With r2SCAN, we obtain for IrBi3O7 in Cmcm a near-Fermi-level density of states (DOS, window half-width ≈ 0.4 eV) of 0.339 states/eV per atom.

Calculations on a neutral Al vacancy (4-fold site) in Sr2Au4Al3Ge in P-4m2 (40-atom cell) with r2SCAN yield a near-Fermi-level density of states (DOS, window half-width ≈ 0.4 eV) of 0.387 states/eV per atom.

With HSE06, we obtain for V7Ru in Im-3m a near-Fermi-level density of states (DOS, window half-width ≈ 0.4 eV) of 1.047 states/eV per atom.

When CoPt3 (Pm-3m) is measured, the ordered moment is 1.64 μB (for Co, polarized neutron diffraction). Calculations on L12 CoPt3 with HSE06 yield a near-Fermi-level density of states (DOS, window half-width ≈ 0.4 eV) of 0.559 states/eV per atom, a spin polarization P close to the Fermi level of -2.37 % and a largest local magnetic moment (spin contribution) of 2.485 μB.

With vdW-DF-C09, we obtain for Au on the Ag site in Zr2AgSe4 in I41/amd (1-in-4 replacement) a near-Fermi-level density of states (DOS, window half-width ≈ 0.4 eV) of 0.453 states/eV per atom.

Calculations on MnAl6 in Cmcm with SCAN+rVV10 yield a near-Fermi-level density of states (DOS, window half-width ≈ 0.4 eV) of 0.301 states/eV per atom.

Calculations on Cu on the Pd site in VPd2Ag in P4/mmm (1-in-16 replacement) with rVV10 yield a near-Fermi-level density of states (DOS, window half-width ≈ 0.4 eV) of 0.861 states/eV per atom.

Calculations on neutral Ta on the Ir site in TaIr in P4/mmm (32-site supercell) with r2SCAN yield a near-Fermi-level density of states (DOS, window half-width ≈ 0.4 eV) of 0.637 states/eV per atom.